Formula	Space group	Case	Theory	Result	experimental value
Ca2Si2AsP3	C2	(11-1) surface	DFT (r2SCAN)	surface energy σ 0.7 J/m2	-
PtSnSe	No. 198	-	DFT (r2SCAN)	bulk modulus B 116 GPa	-
Ag8GeS6	Pna21	-	DFT (r2SCAN)	mean atomic volume 20 A^3/atom	volume 19.99 Å³/atom (diffraction)
Co3(C2O4)(SeO3)2	No. 12	-	r²SCAN+rVV10	mean atomic volume 12 A^3/atom	-